Computed values

wurtzite MgTe (P63mc), -1.5% biaxial strain in the (0001) plane
functional: WC
lowest optical phonon frequency at Γ (imaginary shown as negative): 33.79 cm-1

orthorhombic AlFe2Zr2 (Immm, No. 71), +3% uniaxial strain along [100], other dimensions held
functional: HSE12
lowest optical phonon frequency at Γ (imaginary shown as negative): 142.4 cm-1

tetragonal Al4GaAs2Sb3 (I-4m2, No. 119)
functional: TPSS
average volume per atom: 27.2 Å3/atom

tetragonal AlTi2Sb3 (P-4m2, No. 115)
functional: PBEsol
average volume per atom: 19.8 Å3/atom

tetragonal BaCsAs (P4/nmm, No. 129)
functional: LDA
E_form: -0.93 eV atom⁻¹

rhombohedral ordered Mg0.2Cd0.8Se (R3m, No. 160), +2.4% biaxial strain in the (0001) plane
functional: HSE06
average volume per atom: 29.3 Å3/atom

Rb5AuO2Te (P4/mmm)
functional: PBEsol
effective mass of electrons: 0.92 mₑ

tetragonal Y2La3Al (P4/mmm, No. 123), on the lattice of MgLa3Y2
functional: mBEEF
calculated band gap: 0.00 eV

Nb2Ti2CN3 (P2/m)
functional: PBEsol
E_form: -1.32 eV atom⁻¹

trigonal Pt2HfS5Se (P3m1, No. 156)
functional: HISS
calculated band gap: 1.33 eV

CrSi2-type TaGe2
functional: r²SCAN
a: 4.967 Å
c lattice constant: 6.751 Å
mass per unit volume: 11.27 g/cm^3
mean nearest-neighbour (NN) spacing: 2.662 Å
shortest Ta–neighbor distance in the first coordination shell: 2.675 Å
maximum distance from Ta to its first-shell neighbors: 2.893 Å
measured: a = 4.948 Å (CrSi2 type), density = 11.28 g/cm³ (CrSi2 type, pycnometric)

tetragonal BeO (P42/mnm, No. 136), +2.4% biaxial strain in the (001) plane, other dimensions held
functional: r²SCAN
calculated minimum direct energy gap: 7.633 eV
measured: unstrained BeO (wurtzite, P63mc): band gap = 10.6 eV